First-principles data

crystal  symmetry  system  measured  functional  remark  result
tetragonal La2NiIn4Ge2  I4/mmm  -  -  r²SCAN  -  density of states within about 0.2 eV of the Fermi energy 0.380 states/eV per atom
Li4NiBiO6  C2/c  -  -  PBE+U  -  ΔEf -1.78 eV atom⁻¹
rhombohedral K2NaYCl6  R-3  +3% biaxial strain parallel to (0001), zero out-of-plane strain  -  r²SCAN  -  median energy of optical transitions 10.11 eV; strain energy 6.752 meV/atom; mean biaxial stress (tension positive) 1.333 GPa
orthorhombic Y4BiSb3  Cmmm  at 4 GPa  -  HSE06  -  density of states within about 0.2 eV of the Fermi energy 0.094 states/eV per atom
MgBi2O6  P42/mnm  +3% uniaxial strain along [110]  -  r²SCAN  doubtful  distance from oxygen to the furthest atom in its first coordination sphere 2.163 Å
NaNbO3  Pm-3m  at 8 GPa  NaNbO3 (Pbcm) at ambient pressure: smallest direct gap 4.45 eV (295 K, spectroscopic ellipsometry)  WC  -  computed smallest direct gap 2.452 eV
cubic LiTiPtGa  F-43m  using the LiZrPtGa cell parameters  -  HSE12s  -  strong-absorption onset (α = 10 μm⁻¹) 1.893 eV; reflectance at 589 nm 61.62 %; RI at 589 nm 7.139; imaginary refractive index (589 nm) 2.854; RI at 193 nm 1.076; imaginary refractive index (193 nm) 2.365
Zr2CdN  Cmcm  -  -  MACE-MPA-0 (machine-learned potential)  -  volume per atom 17.2 Å³/atom
trigonal MgCu3S3Te  P3m1  -  -  vdW-DF3-opt1  doubtful: it includes the strain energy of another functional's geometry  ΔEf -0.46 eV atom⁻¹
BaAlBr6  Fm-3m  -  -  PET-OMat-S (machine-learned potential)  -  volume per atom 46.9 Å³/atom
LaAu2CdGa2  P-3m1  +3% uniaxial strain along [0001]  -  mBEEF  -  density of states within about 0.2 eV of the Fermi energy 0.475 states/eV per atom
monoclinic potassium tetrachloroaurate (KAuCl4)  C2/c  using the RbAuCl4 cell parameters  -  HSE06  -  computed smallest direct gap 3.253 eV
monoclinic silane (SiH4)  C2/c  -  -  vdW-DF3-opt1  -  volume per atom 11.7 Å³/atom
triclinic NbPtAg3Pd  P1  -  -  LAK  -  density of states within about 0.4 eV of the Fermi energy 0.570 states/eV per atom
tetragonal Fe5PtCoNi3  P4mm  biaxial ε∥ = +0.8%, (001) plane  -  PBEsol  -  volume per atom 11.5 Å³/atom
monoclinic ferrous pyrophosphate (Fe2P2O7)  C2/m  +1% [010] uniaxial strain  -  GW (G₀W₀@r2SCAN)  doubtful: this method may have relaxed the cell to another structure than the given one  computed band gap Eg 2.63 eV
Ta2Fe3Al  P4/mmm  -  -  optB88-vdW  -  magnetic moment per atom 0.16 μB/atom
orthorhombic KBaI2Br  Pmmm  at 1.5 GPa, starting from Pmmm  -  r²SCAN  -  unit cell dimension a 4.528 Å; b 5.953 Å; lattice constant c 8.717 Å; ρ_calc 3.606 g/cm^3; mean NN distance 3.379 Å; shortest Ba–X distance (X any atom) 2.976 Å
copper(II) chloride (CuCl2)  -  2D slab, -1.2% in-plane uniaxial strain perpendicular to the shortest lattice vector  -  HSE03  -  maximum local spin moment 0.620 Bohr magnetons
tetragonal BaMn2Ge2  I4/mmm  AFM, alternating (001) planes  -  PBEsol  -  magnetic moment per atom 0.00 μB/atom
PtMn7  P-6m2  -  -  SevenNet-0 (machine-learned potential)  -  second-order elastic constant C44 74.10 GPa; ν (Hill average) 0.391; longitudinal acoustic velocity (polycrystalline average) 6.194 km/s; transverse elastic wave velocity in the polycrystal 2.619 km/s; Debye temperature from elastic constants 388.9 K
monoclinic Ca2Pd2Sn3Ge  Cm  -  -  LDA  doubtful: it includes the strain energy of another functional's geometry  ΔEf -0.72 eV atom⁻¹
monoclinic Ag2HgSiSe3Te  Cm  -  -  vdW-DF3-opt1  doubtful: it includes the strain energy of another functional's geometry  ΔEf -0.17 eV atom⁻¹
cubic FeZn12  Im-3  -  -  BLYP  -  magnetic moment per atom 0.15 μB/atom